First-principles data

Q: What does MACE-MPA-0 (machine-learned potential) give for ordered ZnS0.5Te0.5 [R3m] ([0001] axis strained uniaxially by +1.5%) (remark: without LO-TO splitting)?
A: The highest optical phonon frequency at Γ is 251 cm^-1.

Q: What does MACE-MPA-0 (machine-learned potential) give for FeSe2 [Pa-3] (remark: without LO-TO splitting)?
A: The highest optical phonon frequency at Γ is 263 cm^-1.

Q: What does optB88-vdW give for ZrSSe [P-3m1] (remark: without LO-TO splitting)?
A: The highest optical phonon frequency at Γ is 318 cm^-1.

Task: estimate the PET-OMat-S (machine-learned potential) result for ordered Ga0.5Al0.5Sb [P-4m2] (+3% [110] uniaxial strain, lateral dimensions fixed) (remark: without LO-TO splitting).
Answer: highest optical phonon frequency at Γ 305 cm^-1

Task: estimate the PET-OMat-S (machine-learned potential) result for Mn6PtNiN2 [P4/mmm] (remark: without LO-TO splitting).
Answer: highest optical phonon frequency at Γ 613 cm^-1

Task: estimate the PET-OMAD-S (machine-learned potential) result for hcp Mg (under biaxial strain of -1.5% in the (10-10) plane) (remark: without LO-TO splitting).
Answer: highest optical phonon frequency at Γ 264 cm^-1
Experiment gives unstrained Mg (hcp, P63/mmc) a highest zone-centre phonon of 7.23 THz (290 K, Γ3+ mode, from force-constant fit to measured phonon data).

Task: estimate the PET-MAD-S 1.6 (machine-learned potential) result for D022 Al3V (remark: without LO-TO splitting).
Answer: highest optical phonon frequency at Γ 402 cm^-1

Task: estimate the PET-OMat-S (machine-learned potential) result for ordered InP0.5As0.25Sb0.25 [Amm2] (remark: without LO-TO splitting).
Answer: highest optical phonon frequency at Γ 281 cm^-1

Q: What does DFT (PBE) give for RhMo [R-3m] (under biaxial strain of +2% in the (0001) plane) (remark: without LO-TO splitting)?
A: The highest optical phonon frequency at Γ is 170 cm^-1.

Q: What does rev-vdW-DF2 give for PtPdSi [F-43m] (remark: without LO-TO splitting)?
A: The highest optical phonon frequency at Γ is 322 cm^-1.

Q: What does DFT (PBE) give for Al3Ag [P4/mmm] (remark: without LO-TO splitting)?
A: The highest optical phonon frequency at Γ is 285 cm^-1.

Q: What does PBE+D3 give for Mg2Pb [Fm-3m] (remark: without LO-TO splitting)?
A: The highest optical phonon frequency at Γ is 201 cm^-1.

Q: What does CHGNet 0.3.0 (machine-learned potential) give for a sheet of Ga2SeS (remark: without LO-TO splitting)?
A: The highest optical phonon frequency at Γ is 243 cm^-1.

Task: estimate the MACE-MPA-0 (machine-learned potential) result for Pt2PdNiSi4 [Pm] (remark: without LO-TO splitting).
Answer: highest optical phonon frequency at Γ 392 cm^-1

Q: What does PET-OMat-S (machine-learned potential) give for CdGeNBi [P3m1] (remark: without LO-TO splitting)?
A: The highest optical phonon frequency at Γ is 581 cm^-1.

Task: estimate the DFT (PBE) result for Ni2BaAsSb [I4mm] (remark: without LO-TO splitting).
Answer: highest optical phonon frequency at Γ 245 cm^-1

Q: What does PET-MAD-S 1.6 (machine-learned potential) give for SrTiO3 [P4mm] (on the lattice of BaTiO3) (remark: without LO-TO splitting)?
A: The highest optical phonon frequency at Γ is 565 cm^-1.
As measured, unstrained SrTiO3 (cubic perovskite, Pm-3m) has a highest zone-centre phonon of 546.1 cm⁻¹ (single crystal, 300 K, FTIR reflectivity).

Q: What does GFN1-xTB (tight binding) give for Ga2InAs3 [Imm2] ([001] axis strained uniaxially by +4.5%) (remark: without LO-TO splitting)?
A: The highest optical phonon frequency at Γ is 246 cm^-1.

Task: estimate the MACE-MPA-0 (machine-learned potential) result for Sn2GeS3 [P-3m1] (remark: without LO-TO splitting).
Answer: highest optical phonon frequency at Γ 237 cm^-1

Task: estimate the DFT (PBE) result for PbLi2NAs [P4/mmm] (under biaxial strain of -1% in the (001) plane) (remark: without LO-TO splitting).
Answer: highest optical phonon frequency at Γ 540 cm^-1

Task: estimate the WC result for wurtzite GaSb [P63mc] (remark: without LO-TO splitting).
Answer: highest optical phonon frequency at Γ 224 cm^-1
Experimentally, GaSb (F-43m) has a highest zone-centre phonon of 226 cm⁻¹ (by Raman scattering, on a bulk sample).

Task: estimate the DFT (PBEsol) result for Nb2TaN3 [R32] (under biaxial strain of -2% in the (0001) plane) (remark: without LO-TO splitting).
Answer: highest optical phonon frequency at Γ 606 cm^-1

Q: What does SevenNet-l3i5 (machine-learned potential) give for a two-dimensional crystal of ZrS2 (at the lattice parameters of TaS2) (remark: without LO-TO splitting)?
A: The highest optical phonon frequency at Γ is 380 cm^-1.

Task: estimate the r²SCAN+D3(BJ) result for SbOBr3 [C2/m] (remark: without LO-TO splitting).
Answer: highest optical phonon frequency at Γ 766 cm^-1